Simulation summary

Q: What does PBEsol give for Al6C3N2 in No. 166 (uniaxial strain ∥ [1-100]: -0.5%)?
A: The mean atomic volume is 11.2 Å³/atom.
Measurements on unstrained Al6C3N2 (R-3m) find a volume of 11.08 Å³/atom (diffraction).

Q: What does PET-MAD-S 1.6 (machine-learned potential) give for Hg2MgSeTe2 in No. 156?
A: The mean atomic volume is 32.5 Å³/atom.

Task: estimate the PBEsol result for NaBiCl6 in No. 166.
Answer: mean atomic volume 32.4 Å³/atom

Task: estimate the r²SCAN result for USeAs in No. 129.
Answer: mean atomic volume 23.2 Å³/atom
In experiments on it, the volume is 22.11 Å³/atom (diffraction).

Task: estimate the MACE-MPA-0 (machine-learned potential) result for D0c Pt3Al.
Answer: mean atomic volume 15.1 Å³/atom

Q: What does PBEsol give for indium(I) selenide in No. 58 (at a pressure of 4 GPa)?
A: The mean atomic volume is 24.9 Å³/atom.

Q: What does r²SCAN give for RuCu5Al in No. 160?
A: The mean atomic volume is 12.3 Å³/atom.

Q: What does PBEsol give for Ta5WNb6 in No. 71?
A: The mean atomic volume is 17.4 Å³/atom.

Task: estimate the r²SCAN result for Cu2Ga4AsPSe4 in No. 21.
Answer: mean atomic volume 21.7 Å³/atom

Q: What does PBEsol give for CuPt2NiAl4 in No. 65?
A: The mean atomic volume is 13.3 Å³/atom.

Q: What does LDA give for CoPd in No. 129?
A: The mean atomic volume is 12.2 Å³/atom.

Task: estimate the r²SCAN result for Cd3Hg2S3Te2 in No. 119 (uniaxial strain ∥ [001]: +2.4%).
Answer: mean atomic volume 29.4 Å³/atom